{"compound": "tetragonal perovskite BaTiO3", "system": "uniaxially strained by -3% along [001], zero transverse strain", "observed": "unstrained BaTiO3 (tetragonal, P4mm): band gap 3.3 eV", "method": "DFT (PBEsol)", "calculated band gap [eV]": 1.81}
{"compound": "monoclinic PtPd4CoSi3", "space_group": "Pm, monoclinic", "method": "r2SCAN meta-GGA", "remark": "doubtful: it includes the strain energy of another functional's geometry", "energy of formation [eV/atom]": -0.54}
{"compound": "monoclinic SnGe4C", "space_group": "P2_1, monoclinic", "method": "r2SCAN meta-GGA", "hole mass (harmonic mean over directions) [m_e]": 0.163}
{"compound": "monoclinic TaSbO5", "space_group": "Pm, monoclinic", "method": "DFT (PBE)", "hole mass (harmonic mean over directions) [m_e]": 2.086, "shear modulus (Hill average) [GPa]": 64.62, "Young's modulus (Hill average) [GPa]": 172.9, "Poisson's ratio (Hill average)": 0.338, "longitudinal speed of sound in a polycrystal [km/s]": 6.403}
{"compound": "orthorhombic TiPN3", "space_group": "Amm2, orthorhombic", "method": "HSE06 hybrid DFT", "calculated band gap [eV]": 1.56}
{"compound": "tetragonal CoPtAl2", "space_group": "P4/mmm, tetragonal", "system": "+2% isotropic strain within the (001) plane", "method": "CHGNet 0.3.0 (machine-learned potential)", "energy relative to the unstrained cell [meV/atom]": 4.458, "mean in-plane stress, positive in tension [GPa]": 2.685}
{"compound": "tetragonal Li4BaN2", "space_group": "I4_1/amd, tetragonal", "system": "+1% isotropic strain within the (110) plane", "method": "DFT (PBEsol)", "lattice constant a [Å]": 3.834, "lattice constant c [Å]": 28.31, "density [g/cm³]": 3.083, "mean distance to the nearest neighbour [Å]": 2.102, "shortest distance from Li to its first shell of neighbours [Å]": 1.922, "longest distance from Li to its first shell of neighbours [Å]": 2.264}
{"compound": "tetragonal MnFeNi6", "space_group": "P4/mmm, tetragonal", "system": "-0.5% isotropic strain within the (001) plane", "method": "DFT (PBEsol)", "net moment [μB/atom]": 1.22}
{"compound": "W2S3Se", "space_group": "P-6m2", "system": "P-6m2 order with 20% unlike pairs", "method": "PBE+D3(BJ)", "volume [Å³/atom]": 18.0}
{"compound": "SnTa2S4Se2", "system": "free-standing 2D crystal", "method": "r2SCAN meta-GGA", "density of states within about 0.2 eV of the Fermi level [states/eV per atom]": 0.192}
{"compound": "rock salt ZnO", "system": "+0.8% isotropic strain within the (001) plane", "observed": "unstrained ZnO (rock salt, Fm-3m): density 6.91 g/cm³", "method": "DFT (PBEsol)", "density [g/cm³]": 6.877, "mean distance to the nearest neighbour [Å]": 2.117, "shortest distance from O to its first shell of neighbours [Å]": 2.117, "longest distance from O to its first shell of neighbours [Å]": 2.154, "strain normal to the (001) plane [%]": -0.925}
{"compound": "monoclinic MgZrTa2O8", "space_group": "Cm, monoclinic", "method": "DFT (PBE)", "volume [Å³/atom]": 13.0}
{"compound": "baddeleyite-type HfO2", "system": "under uniaxial strain of -3% in the [010] direction", "observed": "HfO2 (P21/c): a = 5.117, b = 5.175, c = 5.291 Å (on the paper's own axes); unstrained HfO2 (monoclinic, baddeleyite type, P21/c): density 10.108 g/cm³ (298 K, X-ray density)", "method": "DFT (PBE)", "lattice constant a [Å]": 5.196, "lattice constant b [Å]": 5.034, "lattice constant c [Å]": 5.393, "density [g/cm³]": 10.07, "mean distance to the nearest neighbour [Å]": 2.063, "shortest distance from O to its first shell of neighbours [Å]": 2.029}
{"compound": "phenacite-type Ge3N4", "system": "+1% isotropic strain within the (0001) plane", "method": "r²SCAN+D3(BJ)", "mean electron mass [m_e]": 0.22}
{"compound": "tetragonal TaWCo6", "space_group": "P4/mmm, tetragonal", "system": "under uniaxial strain of -2.4% in the [110] direction", "method": "EAM (force field)", "energy relative to the unstrained cell [meV/atom]": 2.852, "uniaxial stress, positive in tension [GPa]": -3.492}
{"compound": "rock salt ScAs", "space_group": "Fm-3m, cubic", "observed": "formation enthalpy -268 kJ/mol (298 K)", "method": "DFT (PBE)", "energy of formation [eV/atom]": -1.37}
{"compound": "L12 TiAl3", "space_group": "Pm-3m, cubic", "observed": "TiAl3 (tI8, I4/mmm): shear modulus 93 GPa (polycrystal, average of single-crystal constants), Young's modulus 215.7 GPa (polycrystal, average of single-crystal constants); TiAl3 (I4/mmm): Poisson's ratio 0.196 (ultrasonic pulse echo)", "method": "SevenNet-0 (machine-learned potential)", "shear modulus (Hill average) [GPa]": 10.00, "Young's modulus (Hill average) [GPa]": 29.00, "elastic constant C11 [GPa]": 121.2, "elastic constant C12 [GPa]": 83.37, "elastic constant C44 [GPa]": 6.34, "Poisson's ratio (Hill average)": 0.450}
{"compound": "orthorhombic NbMo", "space_group": "Cmmm, orthorhombic", "method": "r2SCAN meta-GGA", "density of states within about 0.2 eV of the Fermi level [states/eV per atom]": 0.601, "mean Fermi velocity [10⁵ m/s]": 7.729}
{"compound": "monoclinic Sr2HfRuO6", "space_group": "C2/m, monoclinic", "system": "+1.5% isotropic strain within the (001) plane", "method": "DFT (PBEsol)", "volume [Å³/atom]": 12.9}
{"compound": "LiI", "space_group": "Fm-3m", "system": "at 2 GPa", "observed": "LiI (Fm-3m): highest zone-centre phonon 144 cm⁻¹ (film, far-infrared transmission)", "method": "DFT (PBE)", "remark": "without LO-TO splitting", "top optical phonon [cm-1]": 173}
{"compound": "Au", "space_group": "Fm-3m", "observed": "volume 16.88 Å³/atom (293 K, diffraction)", "method": "DFT (PBE)", "volume [Å³/atom]": 18.2}
{"compound": "tetragonal Pt2Cu3", "space_group": "I4/mmm, tetragonal", "method": "r2SCAN meta-GGA", "remark": "doubtful: it includes the strain energy of another functional's geometry", "energy of formation [eV/atom]": -0.08}
{"compound": "orthorhombic YAlGe", "space_group": "Cmcm, orthorhombic", "method": "vdW-DF-cx", "density of states within about 0.2 eV of the Fermi level [states/eV per atom]": 0.274}
{"compound": "tetragonal SrPd2AsP", "space_group": "I4mm, tetragonal", "method": "r2SCAN meta-GGA", "density [g/cm³]": 7.191, "mean distance to the nearest neighbour [Å]": 2.598, "lattice constant a [Å]": 4.317, "lattice constant c [Å]": 10.07, "mean distance from the P site to its 5 nearest neighbours [Å]": 2.451}
{"compound": "trigonal Co2NI", "space_group": "P3m1, trigonal", "method": "MACE-MPA-0 (machine-learned potential)", "remark": "without LO-TO splitting", "top optical phonon [cm-1]": 474}
{"compound": "monoclinic Si2GeO6", "space_group": "C2, monoclinic", "method": "HSE06@PBE", "calculated band gap [eV]": 6.49}
{"compound": "β-ZrNCl", "system": "(0001) plane strained biaxially by -4.5%, remaining dimensions unchanged", "method": "rev-vdW-DF2", "hole mass (harmonic mean over directions) [m_e]": 0.672, "energy relative to the unstrained cell [meV/atom]": 63.94, "mean in-plane stress, positive in tension [GPa]": -14.41}
{"compound": "cubic TlCl", "space_group": "F-43m, cubic", "observed": "TlCl (cubic, Pm-3m): band gap 3.2 eV", "method": "HSE06@PBE", "calculated band gap [eV]": 4.12}
{"compound": "tetragonal Ba2TiSnO6", "space_group": "P4/mmm, tetragonal", "system": "under uniaxial strain of +1.5% in the [110] direction", "method": "r2SCAN meta-GGA", "lattice constant a [Å]": 4.100, "lattice constant c [Å]": 8.081, "density [g/cm³]": 6.569, "mean distance to the nearest neighbour [Å]": 2.177, "shortest distance from Ti to its first shell of neighbours [Å]": 1.949, "longest distance from Ti to its first shell of neighbours [Å]": 2.050}
{"compound": "orthorhombic ordered Ta0.5Nb0.5O2", "space_group": "Pmmm, orthorhombic", "system": "under uniaxial strain of +2.4% in the [010] direction", "method": "r2SCAN meta-GGA", "lattice constant a [Å]": 2.853, "lattice constant b [Å]": 7.171, "lattice constant c [Å]": 7.013, "density [g/cm³]": 7.821, "mean distance to the nearest neighbour [Å]": 2.022, "shortest distance from Ta to its first shell of neighbours [Å]": 1.978}
{"compound": "FePtPdNi", "space_group": "Pmmm", "method": "r2SCAN meta-GGA", "net moment [μB/atom]": 1.26}
{"compound": "hexagonal InTe", "space_group": "P6_3/mmc, hexagonal", "method": "vdW-DF-cx", "remark": "without LO-TO splitting", "top optical phonon [cm-1]": 209}